{"formula": "CrO3", "sg": "Ama2", "case": "+3% uniaxial strain along [100]", "xc": "GW (G0W0@PBE)", "calculated band gap [eV]": 3.8, "lab value": "unstrained CrO3 (Ama2): optical gap = 2.0 eV"}
{"formula": "MoSe₈V₃", "sg": "No. 12", "case": "(001) plane strained biaxially by -1.6%", "xc": "PBEsol", "longest distance from Se to its first shell of neighbours [Å]": 2.487, "strain normal to the (001) plane [%]": 0.644}
{"formula": "calcium tellurate (CaTeO₄)", "sg": "No. 180", "xc": "MACE-MPA-0 (machine-learned potential)", "formation energy [eV per atom]": -1.8}
{"formula": "nickel (Ni)", "xc": "PBE", "density of states within about 0.2 eV of the Fermi level [states/eV per atom]": 1.690, "mean Fermi velocity [10⁵ m/s]": 2.742, "spin polarisation near the Fermi level [%]": -79.94, "largest spin moment on one atom [μB]": 0.647, "lab value": "ordered moment = 0.6 μB (for Ni, reduced to saturation at 0 K)"}
{"formula": "MgO₂Sn", "sg": "No. 74", "case": "under 4 GPa pressure", "xc": "PBE+D3(BJ)", "lattice constant a [Å]": 5.474, "lattice constant b [Å]": 5.533, "lattice constant c [Å]": 7.889, "density [g/cm³]": 4.865, "mean distance to the nearest neighbour [Å]": 2.044, "shortest distance from Mg to its first shell of neighbours [Å]": 1.993}
{"formula": "Si₅Sn", "sg": "No. 156", "xc": "PBEsol", "lattice constant a [Å]": 3.969, "lattice constant c [Å]": 9.771, "density [g/cm³]": 3.229, "mean distance to the nearest neighbour [Å]": 2.386}
{"formula": "ScLa2InO6", "sg": "R3", "xc": "PBEsol", "calculated smallest direct gap [eV]": 4.269}
{"formula": "ordered Si₀.₅Ge₀.₅", "sg": "No. 40", "case": "-1.6% strain applied along the [100] axis", "xc": "PBEsol", "volume [Å³ per atom]": 21}
{"formula": "Ge₂Te₅Y₂", "sg": "No. 164", "case": "-1.5% strain applied along the [11̄00] axis", "xc": "PBE0@PBE", "calculated band gap [eV]": 1.9}
{"formula": "Cd₂MnTe₄Zn", "sg": "No. 8", "xc": "r2SCAN0", "magnetic moment [μB per atom]": 0.6}
{"formula": "niobium arsenide (NbAs)", "sg": "No. 109", "case": "+3% strain applied along the [100] axis", "xc": "PET-OMat-S+D3(BJ) (machine-learned potential)", "lowest optical phonon at the zone centre (negative if imaginary) [cm⁻¹]": 147.3}
{"formula": "C₂N₂NbW₃", "sg": "No. 25", "case": "(001) plane strained biaxially by +1%", "xc": "PET-OMat-S (machine-learned potential)", "energy relative to the unstrained cell [meV/atom]": 5.279, "mean in-plane stress, positive in tension [GPa]": 7.823}
{"formula": "LiPb2ReO6", "sg": "Fm-3m", "xc": "MACE-MPA-0 (machine-learned potential)", "shear modulus (Hill average) [GPa]": 25.39, "Young's modulus (Hill average) [GPa]": 68.79, "elastic constant C11 [GPa]": 99.40, "elastic constant C12 [GPa]": 68.78, "elastic constant C44 [GPa]": 35.62, "Poisson's ratio (Hill average)": 0.355}
{"formula": "B1 aluminum nitride", "xc": "LDA", "volume [Å³ per atom]": 8, "lab value": "AlN (P63mc): volume = 10.43 Å³/atom (diffraction)"}
{"formula": "ordered LiCl₀.₅Br₀.₅", "sg": "No. 156", "xc": "r²SCAN", "lowest optical phonon at the zone centre (negative if imaginary) [cm⁻¹]": 60.40, "mean electronic relative permittivity": 2.534}
{"formula": "FeSi", "sg": "Fm-3m", "xc": "LDA", "remark": "not the ground state; doubtful: it includes the strain energy of another functional's geometry", "energy relative to the P213 structure [meV/atom]": 872.0}